Crystal	Symmetry	Functional	Volume [Å³ per atom]	experiment
tetragonal Ge1 Hf1 Ta1	I4/mmm, no. 139	r2SCAN	18.2	-
orthorhombic N1 Sc2 Zn1	Cmcm, no. 63	r²SCAN+rVV10	14.9	-
Hg4SeS3	P-43m	r2SCAN	26.9	-
tetragonal Ni14 Si1 Zn1	I4/mmm, no. 139	r2SCAN	10.6	-
hexagonal Al3 Hf5 Ni1	P6₃/mcm, no. 193	r2SCAN	18.8	-
cubic Cs₂AgBiCl₆	-	optB86b-vdW	31.0	volume 31.43 Å³/atom (293 K, diffraction)
Fe6GaB2	Immm	r2SCAN	10.4	-
tetragonal Ba8 Ca1 O48 Sr7 Ti16	I4/mmm, no. 139	r²SCANh	12.2	-
triclinic K2 N2 O5	P1̄, no. 2	r2SCAN	17.1	-
trigonal Bi1 Ge1 Te3	P3̄1m, no. 162	HSEsol	33.4	-
monoclinic Cu2 Li2 Se4 Zr1	C2/m, no. 12	r²SCAN+rVV10	19.1	-
monoclinic Hg8 O16 Ti1 Zn7	C2/m, no. 12	r²SCANh	13.4	-
orthorhombic As3 K1 Si3	Pbam, no. 55	r2SCAN	25.6	-
tetragonal Pb1 Te3 Tl4	I4/mcm, no. 140	r²SCAN+rVV10	32.5	volume 31.96 Å³/atom (diffraction)
monoclinic Ga1 Mg2 N4 P1	Pc, no. 7	r2SCAN	11.0	-
B2 YZn	-	r2SCAN	22.7	volume 22.90 Å³/atom (diffraction)
orthorhombic Si4 Zr5	Pnma, no. 62	r2SCAN	18.5	-
tetragonal Al1 Cd1 Ga1 Te4	I4̄, no. 82	HSE06+D3	30.6	-
monoclinic Cd31 O16 Te16 Ti1	C2, no. 5	r2SCAN	23.8	-
Li2GeO3	Cmc21	r2SCAN	10.6	volume 10.66 Å³/atom (diffraction)
triclinic Lu12 Mo1 O28 Ta3	P1, no. 1	r2SCAN	12.7	-
orthorhombic Hg12 Mg3 Ru1 S16	Fmm2, no. 42	r²SCAN+rVV10	24.4	-
monoclinic Cu16 Fe8 Ge1 Se32 Si7	C2, no. 5	r2SCAN	21.1	-
monoclinic Ga2 P4 Sr3	C2/c, no. 15	r²SCAN+rVV10	24.6	-
double perovskite Ba₂ZnMoO₆	-	r²SCAN+rVV10	13.2	-
monoclinic Sb1 Te2	P2₁/m, no. 11	r²SCAN+D4	35.5	-
orthorhombic Ga2 O4 Sr1	Pnma, no. 62	r2SCAN	11.0	Ga2 O4 Sr1 (P21/c): volume 14.42 Å³/atom (diffraction)
Tb2In3Pb3	P4mm	r²SCAN+rVV10	26.1	-
Y5Al3C4	P4/mbm	r²SCAN+rVV10	17.3	-
orthorhombic Al16 O40 Os1 Ti7	Fmm2, no. 42	r2SCAN	10.2	-
trigonal O6 Pt1 Sr1 Te1	P312, no. 149	r²SCANh	14.1	-
monoclinic La1 Sb3 Se6	P2₁/m, no. 11	HSE06	30.1	-